Formula & Symmetry & measured & Method & Remark & Result \\
\hline
RbGdSiS4 & P21 & - & r2SCAN+rVV10 & the magnetic order is undecided & largest atomic moment 6.98 μB; magnetisation 0.00 T; lead of parallel spins over the best other order 0.0 meV per magnetic atom \\
CrICl2 & C2/m & - & r2SCAN+U & the magnetic order is undecided & largest atomic moment 2.84 μB; magnetisation 0.00 T; lead of parallel spins over the best other order 0.0 meV per magnetic atom \\
FeMnAs & P-62m & FeMnAs (tetragonal, P4/nmm): ordered moment 3.6 μB (for Mn, 290 K) & r2SCAN & - & largest atomic moment 3.74 μB; magnetisation 0.00 T; size of the spin polarisation at Fermi level 0.0 %; lead of parallel spins over the best other order -5 meV per magnetic atom \\
V2Cs2HF5 & Amm2 & - & r2SCAN+U & - & largest atomic moment 1.98 μB; magnetisation 0.00 T; lead of parallel spins over the best other order -156.1 meV per magnetic atom \\
Co2Rb3O5 & C2/m & - & r2SCAN+U & - & largest atomic moment 2.85 μB; magnetisation 0.00 T; lead of parallel spins over the best other order -314 meV per magnetic atom \\
Mn4KNCl6 & P-421m & - & r2SCAN+U & - & largest atomic moment 3.91 μB; magnetisation 0.00 T; lead of parallel spins over the best other order -126 meV per magnetic atom \\
CuBr2 & C2/m & ordered moment 0.39 μB (for Cu, 1.8 K, neutron powder diffraction) & r2SCAN & - & largest atomic moment 0.48 μB; magnetisation 0.00 T; lead of parallel spins over the best other order -24 meV per magnetic atom \\
LaMnGa & P4/nmm & - & r2SCAN & - & largest atomic moment 3.96 μB; magnetisation 0.00 T; size of the spin polarisation at Fermi level 0.0 %; lead of parallel spins over the best other order -86.5 meV per magnetic atom \\
CoNiTlSe2 & P4/nmm & - & r2SCAN & - & largest atomic moment 2.12 μB; magnetisation 0.15 T; size of the spin polarisation at Fermi level 7 % \\
rhombohedral bismuth iron oxide & - & ordered moment 3.7 μB (perovskite, for Fe, neutron diffraction); BiFeO3 (rhombohedral R3c): saturation magnetisation 0.0149 T (film, 298 K, weak ferromagnetism, maximum field 30 kOe, substrate contribution subtracted, magnetic hysteresis loop) & r2SCAN & - & largest atomic moment 3.75 μB; magnetisation 0.00 T; lead of parallel spins over the best other order -280 meV per magnetic atom \\
lithium nitridoferrate(III) (Li3FeN2) & Ibam & - & HSE06 & - & largest atomic moment 3.38 μB; magnetisation 0.00 T \\
CrNiK6S6 & Cm & - & r2SCAN & - & largest atomic moment 1.87 μB; magnetisation 0.00 T; lead of parallel spins over the best other order -14 meV per magnetic atom \\
Fe3MnPr4Si4 & P-4m2 & - & r2SCAN & 4f moments left out & largest atomic moment 3.40 μB; magnetisation 0.00 T; size of the spin polarisation at Fermi level 0.0 % \\
Co3F8 & P2 & - & r2SCAN+U & - & largest atomic moment 3.08 μB; magnetisation 0.00 T; lead of parallel spins over the best other order -37 meV per magnetic atom \\
GdIr4B5 & P-4 & - & r2SCAN & - & largest atomic moment 7.04 μB; magnetisation 0.00 T; size of the spin polarisation at Fermi level 0.0 % \\
Os2Li & P-3m1 & - & r2SCAN & - & largest atomic moment 0.31 μB; magnetisation 0.00 T; size of the spin polarisation at Fermi level 0.0 %; lead of parallel spins over the best other order -3.2 meV per magnetic atom \\
BiGdI6 & P-31c & - & r2SCAN+rVV10 & - & largest atomic moment 7.01 μB; magnetisation 0.24 T; lead of parallel spins over the best other order 0.0 meV per magnetic atom \\
Fe2NiS6 & Pnnm & - & PBE & - & largest atomic moment 0.69 μB; magnetisation 0.00 T; size of the spin polarisation at Fermi level 0.0 %; lead of parallel spins over the best other order -26 meV per magnetic atom \\
RhCa2N2 & I4/mmm & - & r2SCAN & - & largest atomic moment 0.44 μB; magnetisation 0.00 T; size of the spin polarisation at Fermi level 0.0 %; lead of parallel spins over the best other order -23 meV per magnetic atom \\
FeLi2F4 & P21/c & - & r2SCAN+U & - & largest atomic moment 3.44 μB; magnetisation 0.00 T; lead of parallel spins over the best other order -12 meV per magnetic atom \\
Rh2Pt7B & P-6m2 & - & r2SCAN & - & largest atomic moment 0.09 μB; magnetisation 0.04 T; size of the spin polarisation at Fermi level 3 %; lead of parallel spins over the best other order 0.0 meV per magnetic atom \\
SnEu3I8 & Pm & - & r2SCAN+rVV10 & the magnetic order is undecided & largest atomic moment 6.95 μB; magnetisation 0.55 T; lead of parallel spins over the best other order 1 meV per magnetic atom \\
chromium sesquioxide (Cr2O3) & P212121 & Cr2O3 (corundum, R-3c): ordered moment 2.8 μB (for Cr, neutron diffraction) & r2SCAN+U & - & largest atomic moment 2.40 μB; magnetisation 0.00 T; lead of parallel spins over the best other order -7 meV per magnetic atom \\
CrOF2 & Cc & - & r2SCAN+U+rVV10 & - & largest atomic moment 1.85 μB; magnetisation 0.55 T; lead of parallel spins over the best other order 1 meV per magnetic atom \\